MoS2, atomically thin sheet, ΔL/L0 = +1.6% along the in-plane direction orthogonal to a shortest lattice vector, other dimensions clamped; DFT-HSE06; ionization potential: 6.34 eV
SnSiO4 [Cmmm], +1% uniaxial strain along [100], other dimensions held; PBE+D3; strain energy per atom: 1.569 meV atom⁻¹; uniaxial tensile stress (negative in compression): 4.722 GPa
cubic BAs [F-43m]; GFN1-xTB (tight binding); volume per atom: 13.1 Å^3/atom; vs experiment: volume = 13.63 Å³/atom (diffraction)
ordered Hf0.4Zr0.6O2 [#139], ε_biax = +2% in the (001) plane; DFT-PBEsol; a: 3.641 Å; lattice parameter c: 25.06 Å; ρ: 7.903 g/cm^3; average nearest-neighbor distance ⟨dNN⟩: 2.207 Å; shortest Hf–neighbor distance in the first coordination shell: 2.203 Å; first-shell Hf bond distance (max.): 2.203 Å
SnBiSbSe4 [#119]; DFT-PBE; ρ: 6.243 g/cm^3; average nearest-neighbor distance ⟨dNN⟩: 2.903 Å; a: 5.903 Å; lattice parameter c: 11.69 Å; mean first-shell distance ⟨R⟩ for the Se site: 2.946 Å
MnCuB8 [#12], at 6 GPa; DFT-PBEsol; a: 7.041 Å; lattice constant b: 2.959 Å; lattice parameter c: 7.244 Å; ρ: 4.532 g/cm^3; average nearest-neighbor distance ⟨dNN⟩: 1.758 Å; shortest Cu–neighbor distance in the first coordination shell: 2.019 Å
W2NiAl5 [#123]; DFT-r2SCAN; net spin moment: 0.08 Bohr magnetons per atom
ordered In0.5Ga0.5N [#156]; PET-OMAD-S (machine-learned potential); volume per atom: 13.4 Å^3/atom
WMoS4, sheet, +2% uniaxial strain in its plane, at right angles to a shortest lattice vector; HSE03; EA: 4.04 eV
CsCl-type MnHg [#221], ε_biax = -1.5% in the (111) plane; DFT-PBE; D(E) averaged from about 0.4 eV below to about 0.4 eV above EF: 0.604 states/eV per atom; largest atomic spin magnetic moment: 3.778 Bohr magnetons; strain energy per atom: 4.683 meV atom⁻¹; avg. in-plane stress (+ = tension): -2.698 GPa; vs experiment: unstrained MnHg (Pm-3m): ordered moment = 3.7 μB (powder, for Mn, neutron diffraction)
ZrNb7N8 [C2/m]; PET-OMAD-S (machine-learned potential); bulk modulus B0: 290 GPa
cubic SrTiO3, -4.5% biaxial (111) strain at constant perpendicular cell length; rigid-ion Morse (force field); strain energy per atom: 73.46 meV atom⁻¹; avg. in-plane stress (+ = tension): -24.23 GPa
SnBi2Te4 [#69]; GFN1-xTB (tight binding); volume per atom: 30.4 Å^3/atom
ordered LiTa0.5Nb0.5O3 [#146], R3 ordering, 60% unlike pairs; MACE-MPA-0 (machine-learned potential); ΔEf: -2.67 eV per atom
ordered Ga0.5Al0.5N [#156], ε_biax = -0.75% in the (11-20) plane; DFT-PBE; a: 3.157 Å; lattice parameter c: 5.104 Å; ρ: 4.671 g/cm^3; average nearest-neighbor distance ⟨dNN⟩: 1.913 Å; shortest N–neighbor distance in the first coordination shell: 1.899 Å; first-shell N bond distance (max.): 1.974 Å
ZrAl [P4/mmm], +1.6% uniaxial strain along [001]; vdW-DF-C09; volume per atom: 19.1 Å^3/atom